[HSE06+D3] rhombohedral sodium hexachlorozirconate (Na₂ZrCl₆) [#148]: length of lattice vector a = 6.874 angstrom, unit-cell parameter c = 17.55 angstrom, density = 2.427 g/cm3, mean nearest-neighbor separation = 2.544 angstrom; vs measured: Na2ZrCl6 (P-3m1): density = 2.34 g/cm³
[PET-MAD-S 1.6 (machine-learned potential)] Ag2MgHgF6 [R-3]: wavenumber of the lowest-lying optical phonon at the Brillouin zone centre (negative if imaginary) = 38.75 cm⁻¹
[HISS] rhombohedral Ga₅P₃Sb₂ [#160], uniaxial strain ε = +0.8% along [112̄0]: computed VBM–CBM gap = 0.73 eV
[SOGGA11-X] 2H-SiC [P63mc], +1% uniaxial strain along [11-20], other dimensions held: computed Eg^dir = 6.934 eV; vs measured: unstrained SiC (3C, F-43m): smallest direct gap = 6.0 eV (298 K)
[r2SCAN+rVV10] Ag8Ga [I4/mmm]: average DOS within approximately ±0.2 eV of the Fermi level = 0.267 states/eV per atom
[PBEsol] tetragonal MnNi₂Ga [#123]: average DOS within approximately ±0.2 eV of the Fermi level = 0.485 states/eV per atom, average electron speed at the Fermi level = 3.509 10⁵ m/s, spin polarisation of the electronic states near the Fermi level = -35.18 %, maximum local spin moment = 3.304 Bohr magnetons; vs measured: MnNi2Ga (Fm-3m): ordered moment = 3.05 μB (for Mn, 220 K, powder neutron diffraction)
[r2SCAN] Zr3NbC2N2 [P-6m2]: formation energy = -1.33 eV/atom
[PBEsol] ZrTaTi2Si4 [Pm] (remark: without LO-TO splitting): highest optical phonon frequency at Γ = 450 cm⁻¹
[r2SCAN+SOC] triclinic Ag₂Pd₂AuSn [#1]: formation energy = -0.21 eV/atom
[PBE0] wurtzite ZnSe [P63mc], at 1 GPa: computed Eg^dir = 3.059 eV; vs measured: ZnSe (P63mc) at ambient pressure: band gap = 2.79 eV (single crystal, 295 K, photoconductivity maximum)
[r2SCAN+rVV10] orthorhombic TiTaCo₂Si₂ [#38]: average DOS within approximately ±0.2 eV of the Fermi level = 0.651 states/eV per atom
[HSE06] LaHgBiO [P4/nmm]: wavenumber of the lowest-lying optical phonon at the Brillouin zone centre (negative if imaginary) = 30.56 cm⁻¹
[r2SCAN] tetragonal ScIrZn₂ [#139]: mean atomic volume = 15.1 A^3/atom
[GW (G0W0@r2SCAN)] PbZn4Te5 [Imm2]: computed VBM–CBM gap = 1.60 eV
[PET-MAD-S 1.6+D3(BJ) (machine-learned potential)] InGa3N4 [P-43m]: formation energy referenced to the F4̄3m phases of GaN and InN = 44.76 meV per atom
[LDA] monoclinic Nb₂Se₃ [#11]: mean atomic volume = 19.0 A^3/atom; vs measured: volume = 20.02 Å³/atom (diffraction)